DFT results

r2SCAN gives the (11-20) surface of InAl2P2As in P3m1 (6.0 Å film) a calculated energy band gap of 0.78 eV.

LDA gives the NaCl-type RbBr(001) surface (film thickness 6.8 Å) a specific surface energy of 0.19 J/m^2.

PBEsol gives rhombohedral Zn$_3$MgO$_4$ in No. 160 a lattice parameter a of 3.224 Å, a c-axis lattice parameter of 31.45 Å, a theoretical density of 5.005 g/cm^3, a mean distance to the closest neighbouring atom of 1.968 Å and a minimum atomic pair distance r$_{min}$ of 1.962 Å.

PET-OMat-S (machine-learned potential) predicts that a neutral indium vacancy defect in rhombohedral Al$_3$InO$_6$ in No. 146 (40-atom cell, chemical potentials of the pure elements) has an energy of formation of 7.18 eV.

PBE gives a neutral carbon-on-nitrogen antisite defect (site 3 of 4) in monoclinic TiHf$_4$CN$_4$ in No. 8 (30-atom simulation cell) an electronic density of states near the Fermi level (within about 0.4 eV) of 0.276 states/eV per atom.

LDA predicts that tetragonal VLaO$_4$ in No. 141 (remark: doubtful: it includes the strain energy of another functional's geometry) has a formation energy of -3.33 eV/atom.

PBE predicts that a sheet of Hg2Sb2Se5S (remark: doubtful) has an electron affinity (EA) of 4.83 eV.

PBE+D3(BJ) predicts that 1T-HfSe$_2$ in No. 164 has a lattice parameter a of 3.720 Å and a c-axis lattice parameter of 6.085 Å. As measured, it has a = 3.75, c = 6.16 Å (X-ray diffraction).

PBEsol gives a bromine atom occupying a tellurium lattice site (site 2 of 2) in monoclinic Mg$_4$S$_3$Te in No. 6 (site fraction 1/4) (remark: doubtful: the moment doesn't fit the electron count, so bands are partly filled on this k-mesh) a total spin magnetic moment of the cell of 0.889 μ_B and a highest spin magnetic moment among all atomic sites of 0.053 μ_B.

PBE predicts that CdZn3O4 in Cm has a calculated energy band gap of 0.48 eV. As measured, CdZn3O4 (alloy, P63mc) has a band gap of 2.46 eV (film, near-band-edge luminescence).

PBE predicts that a neutral O interstitial in Ba2TiTaO6 in P4/mmm (30-atom cell) (remark: doubtful: the average over energy may be far from the value at the Fermi level itself, and can even change the other way) has an electronic density of states near the Fermi level (within about 0.4 eV) of 0.131 states/eV per atom.

LDA predicts that a neutral copper interstitial defect in monoclinic Al$_6$GaAs$_5$Sb$_2$ in No. 8 (42-atom cell, chemical potentials of the pure elements) has an energy of formation of 1.55 eV.

PBEsol gives the orthorhombic CdSb(001) surface in No. 61 (film thickness 4.3 Å) an electron affinity (EA) of 3.52 eV.

PBE gives the monoclinic Al$_3$YN$_4$(100) surface in No. 12 (film thickness 14.8 Å) an ionization energy of 3.68 eV.

PBEsol gives a phosphorus atom occupying an oxygen lattice site (site 1 of 4) in monoclinic NbTaY$_2$O$_8$ in No. 5 (site fraction 1/16) a total spin magnetic moment of the cell of 1 μ_B and a highest spin magnetic moment among all atomic sites of 0.323 μ_B.

LDA gives a slab model of the (10$\bar{1}$0) surface of PtTe$_2$ (about 14 Å thick, with selenium in place of the outermost tellurium) a work function Φ of 5.53 eV.

PBE predicts that the tetragonal Al$_3$AuLa(100) surface in No. 107 (film thickness 4.4 Å) (remark: doubtful: it includes the strain energy of another functional's geometry) has a specific surface energy of 1.19 J/m^2.

PET-MAD-S 1.6 (machine-learned potential) predicts that α-ZrSi has an average volume per atom of 17.7 A^3/atom. In experiments on ZrSi (Pnma), the volume is 17.41 Å³/atom (diffraction).

MACE-MPA-0 (machine-learned potential) gives cubic La$_4$AsN$_3$ in No. 221 a formation energy of -1.12 eV/atom.

PET-OMat-S (machine-learned potential) gives the rhombohedral HfCaNP(11$\bar{2}$0) surface in No. 160 (film thickness 7.0 Å) a specific surface energy of 0.89 J/m^2.

r2SCAN+D3(BJ) predicts that a nanosheet of monoclinic ZnMg$_2$Cl$_6$ in No. 12 (1 ML) has an electron affinity (EA) of 2.65 eV.

r2SCAN+rVV10 gives a neutral molybdenum vacancy defect (site 1 of 3) in monoclinic Mo$_3$WS$_3$Te$_5$ in No. 8 (24-atom simulation cell) a mean outward displacement of first-shell atoms from the defect site of -0.008 Å and a displacement d$_{max}$ of the most displaced host atom of 0.447 Å.

PBEsol predicts that the monoclinic PdSeS(010) surface in No. 14 (film thickness 5.8 Å) has a mean distance to the closest neighbouring atom of 2.262 Å, a slab thickness between the outermost nuclei of 4.833 Å and a minimum atomic pair distance r$_{min}$ of 2.122 Å.

PET-OMat-S (machine-learned potential) gives the chalcopyrite ZnGeAs$_2$(110) surface (film thickness 4.1 Å) a specific surface energy of 0.47 J/m^2.